First-principles data

TaPb2CGe2 [P3m1]
functional: PET-OMat-S (machine-learned potential)
remark: without LO-TO splitting
ω_max(Γ): 741 cm⁻¹

Nb2AuCuSi4 [P-4m2]
functional: PET-MAD-S 1.6 (machine-learned potential)
remark: without LO-TO splitting
ω_max(Γ): 358 cm⁻¹

Al3AsSb2 [P3m1], -3% biaxial strain in the (10-10) plane
functional: PET-OMAD-S (machine-learned potential)
remark: without LO-TO splitting
ω_max(Γ): 365 cm⁻¹

Bi4Te2Se [R-3m], -0.8% uniaxial strain along [1-100]
functional: PBE+D3(BJ)
remark: without LO-TO splitting
ω_max(Γ): 141 cm⁻¹

NbP [I41md], -0.75% biaxial strain in the (100) plane
functional: PET-MAD-S 1.6 (machine-learned potential)
remark: without LO-TO splitting
ω_max(Γ): 365 cm⁻¹
observed: unstrained NbP (I41md): highest zone-centre phonon = 391 cm⁻¹ (single crystal, Raman at room temperature)

rock salt GeC, -1.5% biaxial strain in the (001) plane
functional: PET-OMat-S (machine-learned potential)
remark: without LO-TO splitting
ω_max(Γ): 267 cm⁻¹

Pd2Si [P-62m]
functional: PBEsol
remark: without LO-TO splitting
ω_max(Γ): 367 cm⁻¹

alpha-Co [P63/mmc]
functional: PBEsol
remark: without LO-TO splitting
ω_max(Γ): 268 cm⁻¹